First-principles data

Calculations on Ag2TmSbS4 (C2, no. 5) with a switching path (energies and Berry phases in r2SCAN+rVV10) yield an intrinsic coercive field of 9.1 MV/cm.
With r2SCAN+rVV10, we obtain for ScSiTe3 (R-3, no. 148) a calculated Kane energy at the minimum direct band gap of 0.19 eV and a calculated energy of the absorption threshold above the fundamental gap of 0.43 eV.
Experiment gives Li3VO4 (Pmn21) an optical gap of 3.87 eV (single crystal, UV-visible transmission edge). Calculations on Li3VO4 (Pmn21) with HSE06 yield a calculated lowest direct bandgap of 5.81 eV.
Calculations on ErMg3 (Fm-3m) with r2SCAN yield a density of 4.17 g/cm^3 and an electronic density of states at the Fermi level N(EF) of 0.47 per eV per atom.